DFT (PBE) gives Ti7Ce2N11 (space group C2/m, no. 12) a density of 5.91 g/cm³, an energy above competing phases of -4 meV/atom, a cohesive energy of 6.72 eV/atom and a states at Fermi level of 0.37 per eV per atom.
r²SCAN+rVV10 predicts that Cd2GeSe4 (space group I-4, no. 82) has a volume of 26.4 Å³ per atom.
hybrid DFT (HSE06) predicts that InAlN2 (space group I-42d) has a calculated band gap of 2.57 eV. As measured, Al0.5In0.5N (alloy, wurtzite, P63mc) has an optical gap of 2.56 eV (film, sputtered on sapphire, degenerate n-type 10^20-10^21 cm-3, Burstein-Moss shifted).
hybrid DFT (HSE06) predicts that Er2Ba3O6 (space group Cmcm, no. 63) (remark: 4f levels left out) has a calculated least direct gap of 3.96 eV.
DFT (r2SCAN) gives RuV2TiP4 (space group P21212, no. 18) a density of 5.44 g/cm³, a cohesive energy of 5.12 eV/atom and a states at Fermi level of 0.489 per eV per atom.
DD-r²SCANH with spin-orbit coupling gives ScLiCs2I6 (space group P-3m1, no. 164) an excess of the least direct gap over the band gap by DD-r2SCANH of 0.02 eV.
r²SCAN+U fit to orders predicts that CoNiKF6 (space group Pmmm, no. 47) has a magnon bandwidth by the fit to orders of 104 meV, a Curie-Weiss temperature by the fit to orders of -550 K, a magnon speed by the fit to orders of 29.4 km/s and a mean-field Néel temperature by the fit to orders of 523 K.
hybrid DFT (HSE06) predicts that NbOI2 (space group C2, no. 5) has a calculated band gap of 1.58 eV. Experiment gives NbOI2 (C2) an optical gap of 1.74 eV (nanostructure, 100 nm, optical absorption).